Computed values

| Formula | Space group | System | Method | Remark | Result | measured |
|---|---|---|---|---|---|---|
| hexagonal MoP | - | [1-100] axis strained by +2.4%, remaining dimensions unchanged | PET-MAD-S 1.6 (machine-learned potential) | without LO-TO splitting | highest zone-center phonon 364 cm-1 | unstrained MoP (P-6m2): highest zone-centre phonon = 409 cm⁻¹ (single crystal, Raman at room temperature) |
| Lu2RuNi3 | No. 166 | biaxial ε_∥ = -2.4%, (10-10) plane | DFT-HSE06 | without LO-TO splitting | highest zone-center phonon 295 cm-1 | - |
| Ba2BO3Br | No. 150 | - | DFT (LDA) | - | mean electronic relative permittivity 3.157; long-wavelength refractive index (mean over directions) 1.777; birefringence (extraordinary less ordinary index) -0.018 | - |
| InGaAl3N5 | No. 44 | - | PET-OMat-S (machine-learned potential) | - | shear modulus (Hill average) 99.35 GPa; Young's modulus (Hill average) 249.4 GPa; Poisson's ratio (Hill average) 0.255; Vickers hardness (empirical estimate) 15.00 GPa; longitudinal speed of sound in a polycrystal 8.009 km/s; transverse speed of sound in a polycrystal 4.592 km/s | - |
| InAl2NAs2 | No. 44 | lattice parameters set to InAl2NP2 values | DFT-HSE06 | - | computed smallest direct gap 1.122 eV | - |
| Ga2Al2N3P | P3m1 | at 5 GPa | DFT-HSE06 | without LO-TO splitting | highest zone-center phonon 753 cm-1 | - |
| 4H hexagonal Ag | - | biaxial ε_∥ = +2%, (0001) plane | DFT-HSE06 | - | volume 18.2 Å³/atom | unstrained Ag (P63/mmc): volume = 18.04 Å³/atom (diffraction) |
| NaNO2 | No. 44 | at 5 GPa | PBEsol+D3 | without LO-TO splitting | highest zone-center phonon 1344 cm-1 | NaNO2 (ferroelectric, Imm2) at ambient pressure: highest zone-centre phonon = 1320 cm⁻¹ (298 K, A1 internal mode nu1, only TO modes listed) |